DFT results

## Hf3S4SeTe (P3m1)
r2SCAN+D3(BJ) results
V/N: 23.9 Å^3/atom

## WTaS4 (P-6m2)
LDA results
density of states within about 0.2 eV of the Fermi energy: 0.397 states/eV per atom

## Mg2CdHgSeTe3 (Pm)
HSE06 results
calculated min. direct gap: 1.764 eV
hole conductivity effective mass (directional harmonic mean): 0.396 m₀

## fcc Fe (Fm-3m), -1.5% uniaxial strain along [110]
HSE06 results
density of states within about 0.2 eV of the Fermi energy: 0.480 states/eV per atom
spin polarisation near the Fermi level: -56.25 %
maximum local spin moment: 2.996 μB
measured: unstrained Fe (fcc, Fm-3m): ordered moment 0.7 μB (for Fe, metastable fcc phase)

## TaNb5W4Co2 (I4mm)
MGGAC results
density of states within about 0.4 eV of the Fermi energy: 0.837 states/eV per atom

## Ag2SiO3 (P212121), +1.6% uniaxial strain along [010], other dimensions held
PBEsol results
calculated energy band gap: 0.60 eV

## Sc3ZrNi2 (P4/mmm)
MACE-MPA-0 (machine-learned potential) results
second-order elastic constant C44: 43.47 GPa
polycrystalline Poisson's ratio ν (Hill average): 0.295
isotropic aggregate VP: 5.045 km/s
transverse acoustic velocity vT in polycrystalline form: 2.722 km/s
Debye temperature from elastic constants: 343.8 K

## TaMoCo4Al2 (P4/mmm)
PBEsol results
calculated energy band gap: 0.00 eV

## Zr8Rh2FeNi (P4212), -1.5% biaxial strain in the (001) plane
r2SCAN results
a-axis length: 6.323 Å
lattice parameter c: 11.36 Å
crystallographic density Dx: 7.681 g/cm³
average nearest-neighbor distance: 2.726 Å
shortest Rh–neighbor distance in the first coordination shell: 2.718 Å
maximum first-shell bond length around rhodium: 2.922 Å

## AlW5 (C2/m)
PET-OMAD-S (machine-learned potential) results
wavenumber of the lowest-lying optical phonon at the Brillouin zone centre (negative if imaginary): 113.3 cm^-1

## SbPSe4 (P-1)
r2SCAN+D3(BJ) results
effective mass of electrons: 0.37 m₀

## Nb8Mn (I4/mmm)
r2SCAN results
crystallographic density Dx: 8.583 g/cm³
average nearest-neighbor distance: 2.757 Å
a-axis length: 9.765 Å
lattice parameter c: 3.239 Å
mean bond length between the Mn site and its 8 nearest neighbours: 2.722 Å

## hexagonal YSi2, -1% uniaxial strain along [0001]
mBEEF results
density of states within about 0.2 eV of the Fermi energy: 0.538 states/eV per atom
Fermi velocity averaged over the Fermi surface: 7.388 10⁵ m/s
total energy per atom referenced to zero strain: 0.505 meV atom⁻¹
axial stress under uniaxial loading (tensile positive): -1.012 GPa

## LiTaS3 (Pnma)
r2SCAN results
effective mass of electrons: 0.65 m₀

## Sn2MgO3 (Pmn21), -1% biaxial strain in the (001) plane
r2SCAN results
maximum first-shell bond length around magnesium: 1.923 Å
perpendicular strain ε⊥ along the (001) normal: 0.818 %

## Pt2AuCu2Pd3 (C2/m), +1.2% uniaxial strain along [010]
EAM (force field) results
total energy per atom referenced to zero strain: 0.580 meV atom⁻¹
axial stress under uniaxial loading (tensile positive): 1.109 GPa

## AgInGa5 (P4/mmm)
PET-OMat-S (machine-learned potential) results
remark: doubtful: it relaxed to a cell whose proportions differ from the given one's by over 8%
ΔHf: 0.05 eV per atom

## IrNi7 (Fm-3m), -1.5% uniaxial strain along [001]
PBEsol+DMFT results
maximum long-time d-shell magnetic moment in the paramagnetic phase: 0.452 μB
maximum short-time (τ = 0) d-shell moment: 1.048 μB
quasiparticle mass renormalisation: 1.953

## C3NH5I, ultrathin sheet, on the lattice of C3NH5Br
PBEsol results
calculated min. direct gap: 3.662 eV

## Ti2Ru8Zn3InGa2 (I4/mmm)
PET-OMat-S (machine-learned potential) results
VRH shear modulus G: 72.44 GPa
polycrystalline Young's modulus (Hill): 192.6 GPa
second-order elastic constant C11: 251.6 GPa
second-order elastic constant C12: 152.7 GPa
second-order elastic constant C13: 159.0 GPa
second-order elastic constant C33: 249.0 GPa

## AgAu2CuIn2 (P3m1), on the lattice of NiAu2CuIn2
r2SCAN results
density of states within about 0.2 eV of the Fermi energy: 0.212 states/eV per atom

## La3Ni2N3P2 (I4/mmm)
optB88-vdW results
density of states within about 0.2 eV of the Fermi energy: 0.323 states/eV per atom

## CaMgAl4 (F-43m)
HSE06 results
calculated energy band gap: 0.00 eV

## Fe7Pt (Cmmm), +2% biaxial strain in the (010) plane
SCAN results
density of states within about 0.2 eV of the Fermi energy: 0.738 states/eV per atom
spin polarisation near the Fermi level: -58.88 %
maximum local spin moment: 2.873 μB

## Ti2CrIr2NiIn2 (P-4m2)
PBEsol results
VRH shear modulus G: 59.04 GPa
polycrystalline Young's modulus (Hill): 160.5 GPa
second-order elastic constant C11: 298.4 GPa
second-order elastic constant C12: 98.55 GPa
second-order elastic constant C13: 171.6 GPa
second-order elastic constant C33: 228.5 GPa

## AuAs3O8 (C2/m)
MS2 results
calculated energy band gap: 0.77 eV

## Co2AlSn (P4/mmm), P4/mmm order with 33% unlike pairs
r2SCAN results
density of states within about 0.4 eV of the Fermi energy: 0.317 states/eV per atom
spin polarisation near the Fermi level: 19.78 %
maximum local spin moment: 0.833 μB

## NiSi2P3 (Cc)
PBEsol results
ΔHf: -0.28 eV per atom

## C6H8B2Te4 (P-1), at 2 GPa
r2SCAN+D3(BJ) results
calculated min. direct gap: 1.392 eV

## PuSb (P4/mmm)
r2SCAN results
remark: doubtful: it relaxed to a cell whose proportions differ from the given one's by over 8%
total magnetic moment per atom: 2.82 μB/atom
measured: PuSb (Fm-3m): saturation moment per atom 0.335 μB (magnetization along the easy [100] axis)

## SrCa5Te6 (C2/m)
PBEsol results
V/N: 32.1 Å^3/atom

## SrAuAs (P-6m2)
vdW-DF results
V/N: 27.2 Å^3/atom